Task: estimate the rSCAN result for Ga3Ge2 (#127) (remark: doubtful).
Answer: density of states within about 0.2 eV of the Fermi level 0.373 states/eV per atom

Q: What does EAM (force field) give for γ′-Ni3Al (#221)?
A: The bulk modulus is 114 GPa.
As measured, it has a bulk modulus of 165 GPa (powder, energy-dispersive XRD in diamond anvil cell).

Task: estimate the PBEsol result for a nanosheet of NaBiCl4.
Answer: lattice constant a 4.051 Å, lattice constant b 7.181 Å, mean distance to the nearest neighbour 2.712 Å and height between the outermost atoms 3.078 Å

Task: estimate the PET-OMAD-S (machine-learned potential) result for Sn2CGe (#115).
Answer: shear modulus (Hill average) 30.63 GPa, Young's modulus (Hill average) 81.42 GPa, elastic constant C11 118.2 GPa, elastic constant C12 50.80 GPa, elastic constant C13 66.82 GPa and elastic constant C33 109.1 GPa

Q: What does PBEsol give for AlCu (#123) (uniaxial strain ε = -1.5% along [110])?
A: The volume is 13.0 Å³/atom.
Experimentally, unstrained AlCu (C2/m) has a volume of 14.03 Å³/atom (diffraction).

Q: What does PBE+U give for CsZnNiF6 (Imma)?
A: The magnetic moment is 0.00 μB/atom.

Q: What does GLLB-SC give for GeSi5N8 (#82) (-2% biaxial strain parallel to (110))?
A: The electron effective mass is 0.79 m_e.

Q: What does PBEsol give for In2GaSb3 (#44) (cell parameters taken from In2AlSb3)?
A: The mean distance to the nearest neighbour is 2.711 Å and the mean distance from the Ga site to its 4 nearest neighbours is 2.671 Å.

Q: What does PET-MAD-S 1.6 (machine-learned potential) give for MoSn2 (#180) (remark: without LO-TO splitting)?
A: The highest zone-center phonon is 217 cm-1.

Task: estimate the LDA result for columbite-type CaNb2O6 (-0.75% biaxial strain parallel to (001)) (remark: doubtful).
Answer: electron effective mass 3.66 m_e

Task: estimate the LDA result for WMo (Cmmm) (-1% biaxial strain in the (001) plane).
Answer: energy relative to the unstrained cell 4.675 meV/atom and mean in-plane stress, positive in tension -5.161 GPa

Q: What does PBE+U give for Cu4VNi3O8 (#166)?
A: The largest spin moment on one atom is 1.730 μB.

Task: estimate the SCAN result for WAg (Cmmm) (remark: doubtful: it includes the strain energy of another functional's geometry).
Answer: formation energy 0.73 eV/atom

Q: What does PBEsol give for Au3Cu4 (#44) (-2% biaxial strain parallel to (001))?
A: The longest distance from Cu to its first shell of neighbours is 3.024 Å.

Task: estimate the TPSS result for Bi2FeAlO6 (#225).
Answer: magnetic moment 0.36 μB/atom

Q: What does LDA give for Y3TlZnP4 (#215)?
A: The theoretical band gap is 0.80 eV.